Simulation summary

DFT (r2SCAN) run on Ti(SO4)(OH)2 in P21/c finished: volume = 11.3 Å³ per atom
DFT (r2SCAN) run on Sc₄V₆C₉ in Pm, spin-restricted finished: formation energy = -0.57 eV per atom
DFT (r2SCAN) run on ScIn₂GaN₄ in Pmn2₁, V_Ga×, Ga-rich finished: formation energy = 7.36 eV
PET-MAD, on structures that it relaxed and DFT didn't run on YbPtZnGa in Pnma, (001) surface (remark: on (001), nearest to Ga and Yb) finished: barrier to splitting gaseous H2 by a learned potential, which relaxed the structures = 0.35 eV, transition-state energy for splitting H2 by a learned potential, which relaxed the structures = 0.35 eV
r2SCAN+U+rVV10 run on CaMnSbO₇ in P3̄ finished: formation energy = -1.70 eV per atom
r2SCAN+rVV10 run on RbYO₂ in R3̄m finished: bulk modulus = 91 GPa
DFT (r2SCAN) run on Ni₂PtAl₃ in Cmmm, Heᵢ finished: change of the cell's net moment with one He atom added = 0.00 μB
hybrid DFT (HSE06) run on CuZnSc₂GaO₆ in P2₁/m finished: calculated band gap = 3.00 eV
GW (G0W0@r2SCAN) run on Hf₃Zr₅O₁₅ in P1, start: r²SCAN finished: calculated band gap = 2.08 eV
DFT (r2SCAN) run on Mg₂SeS in P6̄m2 finished: volume = 19.0 Å³ per atom
r2SCAN+rVV10 run on gamma-zinc chloride finished: volume = 23.6 Å³ per atom; vs measured: ZnCl2 (P21/c): volume = 25.33 Å³/atom (diffraction)
DFT (r2SCAN) run on Mn₄Fe₃CuAs₄ in P4̄2m finished: formation energy = -0.26 eV per atom
r2SCAN+rVV10 run on Ra₃Pb₆Te₂Se₇ in P3̄1m finished: calculated least direct gap = 1.38 eV
HSEsol run on Cu₂BeTiTe₄ in P4̄2m finished: magnetic moment = 0.00 μB per atom
r2SCAN, for its lowest face run on Ta₂₁Se₄S₃ in Cm finished: surface energy = 0.26 J/m², work function = 3.48 eV
hybrid DFT (HSE06) run on KB₂₁H₁₈ in P6₃/m finished: calculated band gap = 5.40 eV
HSE06 with spin-orbit coupling run on KSnSbO₃ in P2₁3 finished: calculated band gap = 2.48 eV
DFT (r2SCAN) run on Fe₂CoSi₃ in Cmmm finished: magnetic moment = 0.00 μB per atom
the study of a defect (r2SCAN+rVV10, against HSE06's band edges) run on arsenic(III) sulfide in Pmn2₁, P_S finished: defect's formation energy in mid-gap, under the growth that favours it = 2.08 eV
r2SCAN+rVV10 run on AuAlF₈ in P1̄ finished: magnetic moment = 0.00 μB per atom
DFT (r2SCAN) run on zinc nitride in R3̄m finished: volume = 12.9 Å³ per atom
r2SCAN+U run on W₉PoO₃₀ in P1 finished: shear modulus = 57 GPa, Young's modulus = 125 GPa
DFT (r2SCAN) run on Ac3SnS2 in Pmma, (001) surface finished: work function = 1.80 eV
DFT (r2SCAN) run on Ti₂V₅W₂Cd₅ in P4/mmm finished: mean surface energy of the equilibrium shape = 1.09 J/m², share of the equilibrium shape on its main form of face = 56 %, flatness of the equilibrium shape = 2.49, elongation of the equilibrium shape = 1, sphericity of the equilibrium shape = 0.78, formation energy of a 5 nm particle = 0.166 eV per atom